First-principles data

When ScTiRu4AlSi (P4/mmm) is calculated with r2SCAN, the volume is 13.9 Å³/atom.
We ran r2SCAN on CoPt2 (P-3m1) and found that its bulk modulus is 243 GPa.
When SrSc2O4 (Pnma) is calculated with an estimate of Ce³⁺'s light (r²SCAN+U ΔSCF and a learned potential's force constants), the estimated Stokes shift of Ce³⁺ is 0.28 eV and the estimated width of each of Ce³⁺'s two emission bands at 300 K is 219 meV.
We ran r²SCAN+rVV10 on B3 magnesium sulfide and found that its energy of formation is -1.64 eV/atom. In experiments on MgS (Fm-3m), the formation enthalpy is -79.4 kcal/mol (298 K).
We ran r2SCAN on ordered Ba0.75Sr0.25F2 (I4/mmm) and found that its volume is 18.9 Å³/atom.
We ran G0W0 with spin-orbit coupling on GaSi2As (Pmn2_1) and found that its theoretical band gap is 1.50 eV.
We ran r2SCAN on the (01-12) surface of La8SiTe4S3 (R-3m) (remark: on the La4SiTe2S side of (01−12), N next to La, H to La and Si) and found that its barrier to splitting adsorbed NH3 in r2SCAN is 0.90 eV, its barrier to splitting gaseous NH3 in r2SCAN is 0.09 eV, its energy of NH3's fragments side by side in r2SCAN is -1.11 eV and its transition-state energy for splitting NH3 in r2SCAN is 0.09 eV.
We ran HSE06 on BaPbTe2 (Fd-3m) and found that its theoretical band gap is 2.53 eV.
We ran r²SCAN+rVV10 on Hg5In2Te8 (I-4m2) and found that its volume is 34.7 Å³/atom.
When Ca7MnTaW7O32 (P1) is calculated with r²SCAN+U+rVV10, the shear modulus is 36 GPa and the Young's modulus is 96 GPa.
When Ge6O11(TeO3) (P21) is calculated with r²SCAN+rVV10, the energy of formation is -1.74 eV/atom.
When the (110) surface of B2 ScIr (Pm-3m) is calculated with r2SCAN, the work function is 4.18 eV.
We ran r²SCAN+rVV10 on Sc2BiO (P4/nmm) and found that its shear modulus is 40 GPa and its Young's modulus is 106 GPa.
We ran r2SCAN on the (213) surface of K2Li2Zn3S5 (I-4) and found that its surface energy is 0.38 J/m2.
We ran r2SCAN on double perovskite LiLa2SbO6 and found that its hole self-trapping energy is 0.64 eV and its depth of the self-trapped hole's level is 1.95 eV.
When Sc2Ga5Te2 (I4/mmm) is calculated with r2SCAN, the net moment is 0.00 μB/atom.
When LiGdHg30Se8S24 (Cm) is calculated with r²SCAN+rVV10, the energy of formation is -0.30 eV/atom.
When interstitial H in ScNiIn (Pmma) is calculated with r2SCAN (remark: in a cell of 36 atoms), the binding energy of one added H atom is 0.59 eV and the volume that one added H atom takes up is 1.8 Å³.
We ran r²SCAN+rVV10 on Dy2CF2 (R-3m) and found that its shear modulus is 37 GPa and its Young's modulus is 92 GPa.
We ran r2SCAN on NbNi2Cu (I4/mmm) and found that its energy of formation is -0.14 eV/atom.
When SnTa2SeS4 (P2_1/c) is calculated with r²SCAN+rVV10, the density is 6.61 g/cm³, the energy above competing phases is 8 meV/atom, the cohesive energy is 5.41 eV/atom and the states at Fermi level is 0.38 per eV per atom.
When KWO3 (Pm-3m) (species: K O2) is calculated with r2SCAN, the mean energy to give off all its K as a solid is 2.41 eV per K atom, the mass that it can give off as K is 14.4 %, the mean energy to give off all its O2 is 7.77 eV per molecule and the mass that it can give off as O2 is 17.7 %.
When La2UO6 (Cc) is calculated with HSE06, the theoretical least direct gap is 3.63 eV.
We ran HSE06 on ZnSiS3 (C2/m) and found that its theoretical band gap is 3.84 eV.
When TiGeF6 (P213) is calculated with r2SCAN, the density is 2.92 g/cm³, the energy above competing phases is 6 meV/atom and the cohesive energy is 4.82 eV/atom.
When Rb3MnRh2Sn4O14 (P-1) is calculated with r2SCAN, the density is 5.06 g/cm³ and the energy above competing phases is 18 meV/atom.
When La2Mo2O9 (Cmc21) is calculated with r²SCAN+U, the density is 5.48 g/cm³ and the energy above competing phases is 103 meV/atom.
We ran r²SCAN+D4 on Ge3I4Br2 (P2_1/c) and found that its volume is 35.4 Å³/atom.
When Ni2In2Ga (P-3m1) is calculated with r2SCAN, the shear modulus is 60 GPa and the Young's modulus is 154 GPa.
We ran r2SCAN on MnFeSb (P4/nmm) and found that its energy of formation is -0.04 eV/atom.
When the (121) surface of Cu4Ga3AlTe8 (C2) is calculated with r²SCAN+rVV10, the surface energy is 0.55 J/m2.
When ordered Mg0.25Zn0.75S (P-43m) is calculated with HSE06, the theoretical band gap is 3.62 eV. When Mg0.25Zn0.75S (alloy, P63mc) is measured, the band gap is 3.95 eV (film, 300 K, optical transmission).